We ran DFT-LDA on ilmenite-type lithium tantalate (space group R-3) and found that its average electron effective mass is 2.72 m0.

When AsNbO4 (space group P-1) is calculated with HSE06@PBE, the calculated lowest direct band-gap energy E_dir is 3.828 eV.

When IrSb3 (iridium triantimonide) (space group Im-3) is calculated with HSE06 hybrid DFT, the calculated band gap Eg is 0.70 eV.

When Na3LiNb4O12 (space group C2) (+1.5% biaxial strain in the (001) plane, other dimensions held) is calculated with GGA-PBEsol, the elastic strain energy is 4.711 meV per atom and the mean in-plane stress σ∥ (positive = tensile) is 3.662 GPa.

When a two-dimensional (2D) nanosheet of CdPb5O6 is calculated with GGA-PBEsol, the valence band maximum below the vacuum level is 4.58 eV.

We ran GGA-PBEsol on IrPtNi2Si4 (space group Pm) (-1.2% isotropic strain within the (100) plane) and found that its volume per atom is 13.1 Å^3/atom.

When TlTe (space group I4/mcm) (+2% biaxial strain in the (100) plane) is calculated with r2SCAN meta-GGA (remark: doubtful), the electronic DOS in a window of about ±0.4 eV centered on the Fermi energy is 0.260 states/eV per atom.

We ran MACE-MPA-0+D3(BJ) (machine-learned potential) on Ga4Te2SeS (space group P3m1) and found that its lowest zone-center optical phonon frequency (negative if imaginary) is 21.05 cm^-1.

We ran GGA-PBE on TiS (titanium monosulfide) (space group P-6m2) (-1% uniaxial strain parallel to [0001]) and found that its volume per atom is 14.8 Å^3/atom. Measurements on unstrained TiS (R-3m) find a volume of 14.86 Å³/atom (diffraction).

We ran DFT-LDA on WMo3N4 (space group Imm2) and found that its electronic DOS in a window of about ±0.2 eV centered on the Fermi energy is 0.517 states/eV per atom.

We ran SevenNet-l3i5 (machine-learned potential) on CoSi (cobalt monosilicide) (space group Pnma) and found that its formation energy per atom is -0.55 eV atom⁻¹. As measured, CoSi (P213) has a formation enthalpy of -100.42 kJ/mol.

We ran SevenNet-l3i5 (machine-learned potential) on rock-salt hafnium nitride (+1% isotropic strain within the (001) plane) and found that its elastic strain energy is 3.882 meV per atom and its mean in-plane stress σ∥ (positive = tensile) is 5.240 GPa.

We ran PET-OMat-S (machine-learned potential) on Zn4S2SeTe (space group P1) (P1 order with 58% unlike pairs) and found that its formation energy per atom is -0.67 eV atom⁻¹.

We ran GGA-PBEsol on VSnO4 (space group Cmmm) (3 GPa) and found that its electronic DOS in a window of about ±0.2 eV centered on the Fermi energy is 0.347 states/eV per atom, its spin polarization ratio near the Fermi energy is 100 % and its largest single-site spin moment (m_max) is 0.984 Bohr magnetons.

When WGeO4 (space group P4/mmm) is calculated with AM05, the electronic DOS in a window of about ±0.2 eV centered on the Fermi energy is 0.534 states/eV per atom.

We ran GGA-PBEsol on a two-dimensional (2D) nanosheet of GeBi2Te4 (uniaxially strained by +1% along a shortest lattice vector) (remark: doubtful: the k-points may have missed a band edge, or a crossing of bands) and found that its harmonic mean of the directional hole effective masses is 0.577 m0.